DFT results

[HSE06] Sn2PtIrMg4 (space group P-6m2, No. 187), Ni(Ir), 1 out of 4: N(E) within ~0.4 eV of EF = 0.185 states/eV per atom
[r²SCAN-L] silver gallium telluride (space group R3m, No. 160), S(Te) (next to 1 Ag and 3 Ga), 1 out of 14: N(E) within ~0.4 eV of EF = 0.282 states/eV per atom
[PBEsol] In3La9O2 (space group P-3m1, No. 164), In(i) (q = 0), periodic cell with 28 atoms: N(E) within ~0.4 eV of EF = 0.938 states/eV per atom
[r2SCAN] ZnMgSr2 (space group R3m, No. 160), Cu(Mg), 1 out of 7: N(E) within ~0.4 eV of EF = 0.882 states/eV per atom
[HSE06] Al3CuLa (space group Fmm2, No. 42): N(E) within ~0.4 eV of EF = 0.231 states/eV per atom
[BEEF-vdW] MgTi4N5 (space group Immm): N(E) within ~0.4 eV of EF = 0.329 states/eV per atom
[r2SCAN] La5Ge2Te (space group Fmmm, No. 69), Va(Ge) (q = 0) (site 1 of 2), periodic cell with 32 atoms: N(E) within ~0.4 eV of EF = 1.124 states/eV per atom
[TASK] AgRu5Y6 (space group Immm, No. 71): N(E) within ~0.4 eV of EF = 0.524 states/eV per atom
[optB86b-vdW] RhMoZr2 (space group Fm-3m, No. 225), Mo(Rh) (q = 0), periodic cell with 32 atoms (remark: doubtful): N(E) within ~0.4 eV of EF = 0.888 states/eV per atom
[HSE03] Al6Zn2Sr (space group P4/mmm, No. 123) (remark: doubtful): N(E) within ~0.4 eV of EF = 0.364 states/eV per atom
[HSE06] AlCu5Ni2Pt2 (space group C2, No. 5): N(E) within ~0.4 eV of EF = 0.337 states/eV per atom
[r²SCAN+SOC] CuAuBa (space group P-6m2, No. 187), Va(Au) (q = 0), periodic cell with 24 atoms (remark: doubtful): N(E) within ~0.4 eV of EF = 0.435 states/eV per atom
[LAK] Y3Ag2PdSi2Ge (space group Amm2): N(E) within ~0.4 eV of EF = 0.358 states/eV per atom
[OFR2] Ti2NbTa3C6 (space group P3m1, No. 156), Sc(Ti) (site 1 of 2), 1 out of 8: N(E) within ~0.4 eV of EF = 0.309 states/eV per atom
[HISS] Al6NiCo3Ru2 (space group Pmmm, No. 47): N(E) within ~0.4 eV of EF = 0.178 states/eV per atom
[r2SCAN] Mo2HfN3 (space group P6322, No. 182): N(E) within ~0.4 eV of EF = 0.404 states/eV per atom
[HSEsol] Y4AuGaO (space group P21/m): N(E) within ~0.4 eV of EF = 0.222 states/eV per atom
[r2SCAN] Hf2Ge (space group I4/mcm), Cr substituting for Hf, 1 in 16: N(E) within ~0.4 eV of EF = 0.437 states/eV per atom, near-EF spin polarization = 13.26 %
[HSE06] Al4Ca5 (space group C2/m, No. 12): N(E) within ~0.4 eV of EF = 0.552 states/eV per atom
[GAM] PtNi (space group Pmc21, No. 26): N(E) within ~0.4 eV of EF = 1.398 states/eV per atom, near-EF spin polarization = -63.02 %, largest local magnetic moment (spin contribution) = 0.874 μB [experimental value: Ni0.5Pt0.5 (alloy, Fm-3m): ordered moment 0.28 μB (for Ni, magnetic diffuse neutron scattering)]
[PBEsol] Ca2Pd3Si (space group R-3m), neutral Ca vacancy, 24-atom cell: N(E) within ~0.4 eV of EF = 0.334 states/eV per atom
[AM05] Ge3Si6C (space group Imm2, No. 44) (remark: doubtful: the average over energy may be far from the value at the Fermi level itself, and can even change the other way): N(E) within ~0.4 eV of EF = 0.082 states/eV per atom
[PBEsol] Sn2Ag4La3Ge2 (space group C2/m, No. 12), Al(Sn), 1 out of 6: N(E) within ~0.4 eV of EF = 0.354 states/eV per atom
[BEEF-vdW] Yb3Pd4 (space group R-3): N(E) within ~0.4 eV of EF = 0.354 states/eV per atom
[mBEEF] Sc3Hf5N8 (space group R-3m), neutral Sc-on-Hf antisite (site 2 of 3), 32-atom cell: N(E) within ~0.4 eV of EF = 0.236 states/eV per atom
[BLYP] IrGe2 (space group Fm-3m, No. 225), Ga(Ge), 1 out of 16: N(E) within ~0.4 eV of EF = 0.456 states/eV per atom
[MS1] nickel selenide (space group P-3m1, No. 164), Va(Ni) (q = 0), periodic cell with 36 atoms: N(E) within ~0.4 eV of EF = 0.822 states/eV per atom
[optB88-vdW] Cu2Ca2AsSb (space group P-6m2, No. 187), H(i) (q = 0), periodic cell with 24 atoms (remark: doubtful: the average over energy may be far from the value at the Fermi level itself, and can even change the other way): N(E) within ~0.4 eV of EF = 0.143 states/eV per atom
[HISS] Co3NiSi8 (space group P4/mmm), Fe substituting for Co (site 1 of 2), 1 in 12: N(E) within ~0.4 eV of EF = 0.212 states/eV per atom
[PBEsol] GaCuPd6 (space group P4/mmm, No. 123), C(i) (q = 0), periodic cell with 32 atoms: N(E) within ~0.4 eV of EF = 0.842 states/eV per atom
[vdW-DF2] Y6In2CO (space group Fm-3m), neutral Y vacancy, 30-atom cell: N(E) within ~0.4 eV of EF = 0.403 states/eV per atom
[PBEsol] MnTiSrBaSe6 (space group P3m1, No. 156): N(E) within ~0.4 eV of EF = 0.418 states/eV per atom, near-EF spin polarization = 4.99 %, largest local magnetic moment (spin contribution) = 2.675 μB, MCA energy (positive for easy-axis anisotropy) = 0.034 meV atom⁻¹, Ku = 0.226 MJ/m³, orbital contribution to the magnetic moment of the most magnetic element = 0.041 μB